First-principles data

| Crystal | Symmetry | Case | Method | Remark | Computed smallest direct gap [eV] | measured |
|---|---|---|---|---|---|---|
| potassium metastannate | Pnma | - | PBEsol | - | 2.308 | - |
| HfZr3O8 | Cmmm | - | GLLB-SC | - | 6.755 | - |
| Rb2Cs2Cl3Br | P4mm | +1.6% (100) biaxial strain, out-of-plane dimension fixed | B3LYP | - | 6.023 | - |
| BiPb2TaO6 | Pmm2 | - | HSE06 | - | 2.628 | - |
| WMoO6 (tungsten molybdenum oxide) | - | sheet | HSE06 | - | 1.931 | - |
| Ru2GeSi | P21 | +1.6% uniaxial strain along [010], other dimensions held | HSE06@PBE | doubtful: the step to a band edge, which was taken from another method's bands, may not hold here | 0.327 | unstrained RuSi0.5Ge0.5 (alloy, P213): band gap 0.2 eV (electrical transport) |
| Rb2PbSnCl6 (rubidium lead tin chloride) | P4/mmm | - | revPBE+D3(BJ) | - | 1.340 | - |
| SnGe3SSe3 | Pm | +3.6% uniaxial strain along [010] | GW (G₀W₀@PBE) | - | 1.049 | - |
| rutile germanium(IV) oxide | - | +1.6% [100] uniaxial strain | GW (G₀W₀@PBEsol) | - | 3.633 | unstrained GeO2 (rutile, P42/mnm): band gap 4.68 eV (10 K, optical absorption) |
| Al8As7Sb | Pm | under biaxial strain of +1% in the (001) plane | vdW-DF-C09 | - | 1.331 | - |
| PbSnZr2Ba4O12 | I4/mmm | [110]–[001] shear strain: +1.12% | HSEsol | - | 2.651 | - |
| WTeO6 | Fm-3m | - | PBE0@PBE | - | 4.228 | - |
| silver aluminium oxide | Pna21 | under biaxial strain of +2.4% in the (010) plane | WC | - | 0.886 | - |
| rock-salt BaTe | Fm-3m | +2.4% uniaxial strain along [001] | PBE+D3(BJ) | - | 1.885 | - |
| hydrogen chloride | I4mm | at 4 GPa | GW (G₀W₀@LDA) | - | 8.208 | - |
| zinc-blende ZnS | F-43m | +1.5% biaxial strain in the (001) plane | HSE06@PBE | - | 3.043 | unstrained ZnS (sphalerite, F-43m): band gap 3.6 eV (at Γ) |
| NiAs-type MgSe | P63/mmc | - | PBEsol | - | 2.365 | MgSe (zincblende, F-43m): band gap 4.0 eV |
| Mg3CdS2Se2 | P3m1 | - | PBEsol | - | 2.022 | - |
| CdMg3Ge4O8 | Pm | - | HSE06@PBE | - | 2.335 | - |
| inverse spinel Cd2SnO4 | Imma | - | HSE06@PBE | - | 1.808 | - |
| SrCaGaSbO6 | I-4 | - | r2SCAN | - | 2.561 | - |
| Sn2S3Se | Ima2 | under biaxial strain of -1% in the (001) plane | HSE06@PBE | - | 1.464 | - |
| barium lithium fluoride | Pm-3m | [110]–[001] shear strain: +1.5% | HSE06@PBE | - | 8.862 | unstrained LiBaF3 (Pm-3m): optical gap 10.08 eV (single crystal, VUV absorption edge) |
| W4SeS7 | R3m | +1% (0001) biaxial strain, out-of-plane dimension fixed | GLLB-SC | - | 2.056 | - |
| Mo3TiS6Se2 | - | sheet, both in-plane lattice constants changed by +2% | HSE06 | doubtful: the step to a band edge, which was taken from another method's bands, may not hold here | 0.546 | - |
| Pb2ZrSnO6 (lead zirconium tin oxide) | P4/mmm | at 2.5 GPa | PBE | - | 2.428 | - |
| caesium dibromochloride | P4/mmm | - | HSE06@PBE | doubtful: the step to a band edge, which was taken from another method's bands, may not hold here | 2.883 | - |
| InAlN2 | P3m1 | -1% biaxial strain in the (11-20) plane | HSE06@PBE | - | 2.102 | Al0.5In0.5N (alloy, wurtzite, P63mc): optical gap 2.56 eV (film, sputtered on sapphire, degenerate n-type 10^20-10^21 cm-3, Burstein-Moss shifted) |
| MgZnO2 | P-3m1 | - | HSE06@PBE | - | 3.786 | MgZnO2 (alloy, P63mc): band gap 4.5 eV (film) |
| ZrSiO4 | P4/nbm | - | HSE06@PBE | - | 5.569 | - |
| Sb2SeTe2 | R3m | -1% [11-20] uniaxial strain | r2SCAN+rVV10 | - | 0.552 | unstrained Sb2SeTe2 (alloy, R-3m): band gap 0.42 eV (98 K, FTIR) |
| lead metastannate | Amm2 | +2.25% (010) biaxial strain, out-of-plane dimension fixed | r2SCAN+rVV10 | - | 1.903 | unstrained PbSnO3 (Fd-3m): band gap 2.8 eV (powder, UV-vis diffuse reflectance) |